First-principles data

orthorhombic PbHfO3 (space group Pbam, No. 55) by HSE06, corrected for spin-orbit coupling → calculated energy band gap 3.61 eV [lab value: band gap = 3.4 eV (perovskite, optical measurement)]
orthorhombic Cs2Sb (space group Pnma, No. 62), on the r2SCAN+rVV10 structure by DD-RSH-CAM with spin-orbit coupling → calculated energy band gap 1.13 eV